DFT results

Crystal & Space group & Functional & Remark & Highest optical phonon frequency at Γ [cm⁻¹] & experiment \\
\hline
NaMgAlF$_6$ & No. 74 & r2SCAN meta-GGA & without LO-TO splitting & 655 & - \\
stishovite (silicon(IV) oxide) & - & r2SCAN meta-GGA & without LO-TO splitting & 957 & highest zone-centre phonon 966.2 cm⁻¹ (Raman) \\
Nb$_2$O$_5$ (diniobium pentoxide) & No. 3 & HSE06 hybrid DFT & without LO-TO splitting & 908 & Nb2O5 (H, P2/m): highest zone-centre phonon 995 cm⁻¹ (298 K) \\
defect chalcopyrite zinc gallium sulfide & No. 82 & r2SCAN meta-GGA & without LO-TO splitting & 365 & - \\